Computed values

* C15 Pt₂Ca(111) surface (Fd3̄m): r2SCAN surface energy γ 1.40 J m-2
* CaRhBi2 (P4/nmm): r2SCAN (remark: the magnetic order is undecided) net magnetization 0.10 μB/atom
* PdPbO₂ (Imma): r2SCAN+rVV10 average volume per atom 15.0 Å³/atom [observed: volume = 15.05 Å³/atom (diffraction)]
* MgAg₂SiS₄ (I4̄2m): r2SCAN+rVV10 net magnetization 0.00 μB/atom